Calculated properties

Tl2PdCl3Br (space group Amm2, orthorhombic) was studied in r²SCAN, where its lowest optical-branch frequency at the BZ center (negative for an imaginary mode) equals 32.46 cm^-1, its mean electronic dielectric constant ε_∞ equals 3.803 and its long-wavelength index of refraction (isotropic average) equals 1.950.
Within r²SCAN, rubidium hexabromotellurate (Rb2TeBr6) (space group I4/m, tetragonal) is found to have a theoretical E_gap of 2.26 eV. As measured, Rb2TeBr6 (Fm-3m) has an optical gap of 2.07 eV (powder, UV-visible absorption edge).
ordered Ta0.2Nb0.8N (space group P-6m2, hexagonal) was studied in GGA-PBEsol, where its density of electronic states g(E) within roughly 0.2 eV on either side of the Fermi level equals 0.107 states/eV per atom, its Voigt–Reuss–Hill shear modulus equals 232.6 GPa, its VRH Young's modulus equals 569.0 GPa, its elastic constant C11 equals 614.5 GPa, its elastic constant C12 equals 221.7 GPa and its elastic constant C13 equals 151.1 GPa.
Mg2Sc6N (space group Fm-3m, cubic) was studied in HISS (remark: without LO-TO splitting), where its maximum zone-center phonon frequency (no LO-TO splitting) equals 388 cm^-1.
Within HSE, NaGeP (space group P6_3mc, hexagonal) is found to have a theoretical E_g (direct) of 1.989 eV.
Sc5GaN6 (space group Pmmm, orthorhombic) (constrained to the Sc5InN6 lattice) was studied in vdW-DF3-opt1, where its theoretical E_g (direct) equals 0.346 eV.
Within HSE, Ti2MoB2 (space group P4/mbm) is found to have a lowest optical-branch frequency at the BZ center (negative for an imaginary mode) of 191.9 cm^-1.
Within PET-OMAD-S (machine-learned potential), cadmium aluminate (CdAl2O4) (space group P-42m, tetragonal) is found to have a lowest optical-branch frequency at the BZ center (negative for an imaginary mode) of 91.77 cm^-1, a mean κ_lat (T = 300 K) of 13.91 W m-1 K-1, a lattice thermal conductivity κ_⊥ (normal to c) at 300 K of 16.66 W m-1 K-1, a c-axis component of the lattice thermal conductivity tensor at 300 K of 8.411 W m-1 K-1 and an orientation-averaged phonon thermal conductivity at 300 K for isotopically pure material of 14.07 W m-1 K-1.